Computed values

Al2GaP3 (P3m1) was studied in MS-B86bl, where its volume equals 20.8 Å³ per atom.
AgGaPH (P3m1) was studied in SOGGA11-X, where its volume equals 17.4 Å³ per atom.
TiZr3SeTe7 (Pm) was studied in HSE06+D3(BJ), where its volume equals 26.4 Å³ per atom.
Rh3CuAl2 (P4/mmm) was studied in PBEsol, where its volume equals 12.9 Å³ per atom.
Within PET-OMat-S (machine-learned potential), TaPdZn2 (P4/mmm) is found to have a volume of 15.3 Å³ per atom.
ordered GeS0.4Se0.6 (I4/mmm) was studied in HSE06, where its volume equals 21.4 Å³ per atom.
Within SOGGA11, NbMo4Pt2Rh (P-4m2) is found to have a volume of 15.7 Å³ per atom.
Within rev-vdW-DF2, Ta3In (P4/mmm) (+2.4% biaxial strain in the (100) plane) is found to have a volume of 19.3 Å³ per atom.
β-MoB (Cmcm) (+0.8% biaxial strain in the (001) plane) was studied in rev-vdW-DF2, where its volume equals 10.4 Å³ per atom. Measurements on unstrained MoB (I41/amd) find a volume of 10.23 Å³/atom (diffraction).
Within r2SCAN+SOC, Ta2Ru2PtCo3 (C2/m) is found to have a volume of 13.4 Å³ per atom.
Ti2ZrN3 (I4/mmm) was studied in PBEsol, where its volume equals 10.3 Å³ per atom.
Within TM, RhSn2 (I4/mcm) is found to have a volume of 19.3 Å³ per atom. Experimentally, RhSn2 (I4/mcm) has a volume of 19.37 Å³/atom (diffraction).